DFT results

1. TiRuGa [P-62m]: PBEsol atomic volume 14 Å^3/atom
2. Ti3NbN2 [Imm2]: PBEsol (remark: without LO-TO splitting) ω_max(Γ) 659 1/cm
3. rock-salt ZrN, -0.8% (111) biaxial strain: r2SCAN lowest Γ-point phonon frequency excluding acoustic modes (imaginary reported as negative) 492.5 1/cm
4. Lu2 N2 O3 Sc2 [Cm, no. 8]: r2SCAN ΔE_f -2.9 eV atom⁻¹
5. Mo2 S5 Se1 Ti1 [Cm, no. 8]: rVV10 (remark: without LO-TO splitting) ω_max(Γ) 428 1/cm
6. Ga1 N2 Sc1 [Pmm2, no. 25]: HSE06 calculated minimum direct band gap 2.479 eV
7. I2 O2 Pb2 Sr1 [C2/m, no. 12], +3% (001) biaxial strain: HSE06 calculated minimum direct band gap 3.415 eV
8. D022 MoNi3 [I4/mmm, no. 139]: PBEsol lowest Γ-point phonon frequency excluding acoustic modes (imaginary reported as negative) 197.5 1/cm, phonon-limited basal-plane resistivity at 300 K 13.98 uOhm cm, ρ_ph(300 K) along c 56.76 uOhm cm, λ_ep 0.367, mean free path l_e of conduction electrons at 300 K 5.244 nm
9. Mo1 S3 Se1 Ti1 [Cm, no. 8]: r2SCAN DOS within ~0.2 eV of E_F 0.544 states/eV per atom
10. Hg1 In4 P4 Se1 [R3m, no. 160]: HSE06 calculated minimum direct band gap 1.006 eV
11. C5 Si1 V4 W2 [P3m1, no. 156]: PBEsol C33 654.6 GPa, C44 143.4 GPa, VRH Poisson's ratio 0.270, longitudinal sound speed in the polycrystalline material 7.537 km/s, polycrystalline transverse sound velocity 4.234 km/s, Debye characteristic temperature from elastic data 647.6 K
12. Ag1 In1 Te2 [R3m, no. 160]: LDA longitudinal sound speed in the polycrystalline material 3.195 km/s, polycrystalline transverse sound velocity 1.319 km/s, Debye characteristic temperature from elastic data 139.1 K; vs experimental value: Ag1 In1 Te2 (I-42d): transverse speed of sound 1.5 km/s (at room temperature, by ultrasonic pulse-echo, on a polycrystal), Debye temperature 156 K (calorimetric, low-temperature heat capacity); Ag1 In1 Te2 (diamond-like, I-42d): longitudinal speed of sound 3.159 km/s (ceramic, ultrasonic resonance interference)
13. Cl6 Fr1 Rb1 Ti1 [F-43m, no. 216], in the FrCsTiCl6 lattice: PET-MAD-S 1.6 (machine-learned potential) lowest Γ-point phonon frequency excluding acoustic modes (imaginary reported as negative) 47.07 1/cm
14. Mo4 Nb1 Ti1 [F-43m, no. 216]: MS1 atomic volume 17 Å^3/atom
15. S1 Se2 Te1 Zn4 [Pmm2, no. 25], [100], [010] shear strain component = +2.4%: PBEsol (remark: without LO-TO splitting) ω_max(Γ) 286 1/cm
16. Ge1 In4 O8 [C2/m, no. 12]: r2SCAN low-frequency dielectric constant 30
17. Cd4SSe3 [P3m1]: PBEsol atomic volume 27 Å^3/atom
18. BeO2 [Pa-3], -1% biaxial strain in the (001) plane: r2SCAN+D3(BJ)-ATM E(ε) − E(0) 1.623 meV atom⁻¹, direction-averaged in-plane stress σ_ip (positive for tension) -4.114 GPa
19. C1 N1 Nb1 Ti1 [R-3m, no. 166]: PET-OMAD-S (machine-learned potential) polycrystalline shear modulus in the Voigt-Reuss-Hill approximation 162.5 GPa, VRH Young's modulus 406.1 GPa, C11 468.0 GPa, C12 154.1 GPa, C13 182.7 GPa, C33 457.4 GPa; vs experimental value: C1 N1 Nb1 Ti1 (alloy, Fm-3m): Young's modulus 460 GPa (sound velocity)
20. Cr1 Fe1 V2 [Fm-3m, no. 225]: HISS atomic volume 11 Å^3/atom
21. hexagonal Ga2S3 [P6_1, no. 169], -1% (0001) biaxial strain: PBEsol lowest Γ-point phonon frequency excluding acoustic modes (imaginary reported as negative) 42.40 1/cm, direction-averaged optical dielectric constant 6.395, long-wavelength index of refraction (isotropic average) 2.529, refractive index difference n_e − n_o 0.039; vs experimental value: unstrained Ga2S3 (β, monoclinic, Cc): size of the birefringence 0.0239 (single crystal); unstrained Ga2S3 (γ, F-43m): electronic permittivity 5.8 (298 K, infrared reflectivity)
22. quaternary Heusler CrFeCoGa: r2SCAN (remark: doubtful: the cells may be in different spin or electronic states, so their differences needn't come from the stated change) net magnetic moment μ 1.9 μ_B/atom; vs experimental value: saturation moment per atom 0.5175 μB (cubic quaternary Heusler, LiMgPdSn type, 8 K, magnetisation isotherm)
23. Ag1 W5 [Cmmm, no. 65], +1% (001) biaxial strain: MACE-MPA-0 (machine-learned potential) E(ε) − E(0) 3.993 meV atom⁻¹, direction-averaged in-plane stress σ_ip (positive for tension) 3.819 GPa
24. Ca1 Cl4 Cs2 [I4/mmm, no. 139]: PBE0 calculated minimum direct band gap 7.203 eV
25. Au1 C1 Nb2 [R-3m, no. 166], +1% (10-10) biaxial strain: r2SCAN perpendicular strain ε_⊥ along the (10-10) normal -0.841 %
26. Au3 Ge1 S4 [I-42m, no. 121]: HSE06 calculated energy band gap 0.0 eV
27. O6 Se1 Sr1 Zr1 [P312, no. 149]: MACE-MPA-0 (machine-learned potential) lowest Γ-point phonon frequency excluding acoustic modes (imaginary reported as negative) 69.54 1/cm
28. Co1 Ga2 Se4 [I-42m, no. 121], (001) biaxial strain, ε_∥ = +1.5%, ε_⊥ = 0: r2SCAN highest phonon frequency at q = 0 for the cell used in the calculation 280.8 1/cm, maximum spin magnetic moment on a single atom 2.399 μ_B, E(ε) − E(0) 3.556 meV atom⁻¹, direction-averaged in-plane stress σ_ip (positive for tension) 1.544 GPa
29. ZnHgTeSe [Cm]: PET-MAD-S 1.6 (machine-learned potential) compression modulus 48 GPa
30. Mn1 Ni1 O2 [Cmmm, no. 65]: r2SCAN (remark: doubtful) lowest Γ-point phonon frequency excluding acoustic modes (imaginary reported as negative) 138.9 1/cm
31. Ga1 La2 Mg1 N1 [P4/mmm, no. 123]: HSE06 C33 109.5 GPa, C44 63.15 GPa, VRH Poisson's ratio 0.225, longitudinal sound speed in the polycrystalline material 5.031 km/s, polycrystalline transverse sound velocity 2.996 km/s, Debye characteristic temperature from elastic data 348.8 K
32. Ba1 In1 Ni1 [P6_3/mmc, no. 194]: HSE06 (remark: doubtful: it includes the strain energy of another functional's geometry) ΔE_f -0.1 eV atom⁻¹